Task: estimate the r²SCAN result for calcium manganese silicide (CaMn₂Si₂) [I4/mmm, no. 139].
Answer: net magnetic moment 0.00 μB per atom

Q: What does r²SCAN give for Rb2CoH5 [Fmm2]?
A: The formation energy is -0.08 eV per atom.

Q: What does r2SCAN+U give for MgB₂O₄ [Pc, no. 7]?
A: The density is 3.13 g/cm³.

Measurements on Ag3SbS3 (pyrargyrite, R3c) find a band gap of 1.84 eV (powder, diffuse reflectance spectroscopy).
Q: What does HSE give for Ag₃SbS₃ [P6₃, no. 173]?
A: The calculated band gap is 2.28 eV.

Task: estimate the r2SCAN+rVV10 result for Cs2LiAuS2 [Cccm].
Answer: volume 29.4 Å³ per atom

Task: estimate the HSE result for RaBaTi2S6 [P3m1].
Answer: calculated least direct gap 0.85 eV

Task: estimate the PBEsol against the same mixture result for Sr₄GeO₆ [R-3c, no. 167] (compare: mixture).
Answer: energy in PBEsol above the mixture of its competing phases 62 meV per atom

Task: estimate the r²SCAN result for LiB₃O₅ [P1, no. 1].
Answer: net magnetic moment 0.00 μB per atom

Task: estimate the r²SCAN result for rhenium aluminum silicide (ReAlSi) [P4/mmm, no. 123].
Answer: shear modulus 179.1 GPa and Young's modulus 426 GPa

Task: estimate the r2SCAN+U result for LiCrF5 [C2/c].
Answer: volume 13.7 Å³ per atom

Q: What does r2SCAN+U+rVV10 give for MnPoBr₆ [C2, no. 5]?
A: The density is 4.83 g/cm³ and the energy above competing phases is -11 meV/atom.

Q: What does r²SCAN give for lithium uranium oxide (Li₃U₄O₁₂) [P312, no. 149]?
A: The formation energy is -3.18 eV per atom.

Task: estimate the r²SCAN result for barium yttrium iron oxide (BaYFe₂O₅) [Pmma, no. 51].
Answer: net magnetic moment 0.00 μB per atom

Task: estimate the r²SCAN result for the Li-Ti-Ni-Al compound Li₇Ti₁₀Ni₁₀Al₁₁ [P-4m2, no. 115].
Answer: volume 13.3 Å³ per atom

Q: What does r²SCAN give for the Ir-Zn compound Ir₅Zn₆ [R-3m, no. 166]?
A: The net magnetic moment is 0.00 μB per atom.

Task: estimate the r²SCAN result for magnesium vanadium oxide (Mg₄VO₅) [Immm, no. 71].
Answer: bulk modulus 172 GPa